- Sn2TiZrSe8 (#3): HSE03 theoretical energy band gap 0.4 eV
- Hf2Nb3C2N3 (C2/m), (100) surface, 13.8 Å film: r2SCAN+SOC theoretical energy band gap 0.0 eV
- MnGa3 (Fmmm): optB86b-vdW theoretical energy band gap 0.0 eV
- Ir2P3N (#4): HSE06 theoretical energy band gap 1.1 eV
- AlCuPtMn (#216), (110) slab, 4.2-Å-thick slab: vdW-DF-cx theoretical energy band gap 0.0 eV
- AgPt3 (#166), (11-20) slab, 6.9-Å-thick slab: v2-sregTM theoretical energy band gap 0.0 eV
- La2Ni2Zn (Immm): r2SCAN theoretical energy band gap 0.0 eV
- NiCo7 (#71): r2SCAN theoretical energy band gap 0.0 eV
- Cu4NiPt5 (#123), (110) slab, 3.8-Å-thick slab: HSE06 theoretical energy band gap 0.0 eV
- Ag2SiSe3 (P21/c): r2SCAN theoretical energy band gap 1.1 eV
- Ni3Sc2Si (#194): SOGGA theoretical energy band gap 0.0 eV
- Cd4S3Te (#160), (11-20) slab, 8.5-Å-thick slab: r2SCAN theoretical energy band gap 1.8 eV
- RuFeRhGa (F-43m): PBEsol+DMFT theoretical energy band gap 0.0 eV
- EuAgSeF (P4/nmm): HISS (remark: doubtful) theoretical energy band gap 1.8 eV [expt.: band gap = 2.11 eV (powder, diffuse reflectance spectroscopy)]
- Ti6Cu4In3Pb3 (Amm2): HSE06 theoretical energy band gap 0.0 eV
- Sc2ZrNiCu2Al3 (Amm2): vdW-DF3-opt1 theoretical energy band gap 0.0 eV